First-principles data

With r2SCAN, averaged at 300 K, we obtain for monoclinic AuCrSe4 (P2/m) an average hole effective mass of 0.54 m_0.

Calculations on PdBiSb (P213) with r²SCAN yield a magnetic moment of 0.00 μB per atom.

Calculations on tetragonal CsSrBrCl2 (I4/mcm) with r2SCAN+rVV10 yield a formation energy from the elements of -2.56 eV atom⁻¹.

With r²SCAN, we obtain for monoclinic La2Ti2O7 a magnetic moment of 0.00 μB per atom.

With a learned potential, Reuss's bound at 300 K, on a structure that the potential relaxed and DFT didn't, we obtain for cubic Y3Au3Bi2Sb2 (I2_13) a KR (300 K, MLIP) of 86.1 GPa.

Calculations on orthorhombic SnGeCl4 (Amm2) with DD-r2SCANH with spin-orbit coupling yield a DD-r2SCANH minimum direct gap minus fundamental gap of 0.00 eV.

With r2SCAN+rVV10, we obtain for rhombohedral InGaSe2 (R3m) a ρ of 5.28 g/cm³, a ΔE vs. competing phases of 29 meV per atom and an E_coh per atom of 3.41 eV atom⁻¹.

Calculations on rhombohedral BaSn2P2 (R-3m) with r²SCAN yield a ρ of 5.20 g/cm³, a ΔE vs. competing phases of 25 meV per atom and an E_coh per atom of 3.65 eV atom⁻¹.

With r²SCAN, we obtain for tetragonal CaZnAsH (P4/nmm) an electron DOS mass of 0.33 m_0, an effective electron mass mn* in the direction of lowest mass of 0.21 m_0, an effective electron mass mn* in the direction of largest mass of 0.66 m_0, an interband spacing to the next-higher band at the electron band edge of 0.77 eV, a m*_DOS,h of 3.95 m_0 and a hole effective mass in the lightest direction of 0.58 m_0.

With G0W0@r2SCAN (with r2SCAN's spin-orbit coupling added), we obtain for BaCdP2O7 (P-1) a calculated G0W0+SOC direct band gap of 7.11 eV and a calculated energy of the minimum direct gap above Eg in G₀W₀ with SO coupling of 0.14 eV.

Calculations on orthorhombic TiO(SO4) (Pnma) with r2SCAN+rVV10 yield a ρ of 3.21 g/cm³, a ΔE vs. competing phases of 23 meV per atom and an E_coh per atom of 5.42 eV atom⁻¹. Experiment gives TiO(SO4) (phase not stated) a density of 2.96 g/cm³.

Calculations on m-ZrO2 with HSE06 yield a calculated Eg of 5.21 eV. When it is measured, the band gap is 5.5 eV.

Calculations on CsAu3S2 (P-3m1) with r2SCAN+rVV10 yield a magnetic moment of 0.00 μB per atom.

Calculations on tetragonal LiBe2AlS4 (I-4) with r2SCAN, of the electrons alone yield a refractive index (RI) of 2.132 and a Δn of 0.010.

Calculations on hexagonal WO3 (P6mm) with r²SCAN yield a calculated minimum direct energy gap of 3.24 eV. In the lab, WO3 (P21/c) shows a smallest direct gap of 3.5 eV (direct optical gap, photoelectrochemical).

Calculations on PbMoO4 (Pmn21) with r²SCAN yield a ρ of 6.15 g/cm³ and an E_coh per atom of 5.21 eV atom⁻¹. Measurements on PbMoO4 (tetragonal, I41/a) find a density of 6.7 g/cm³ (298 K).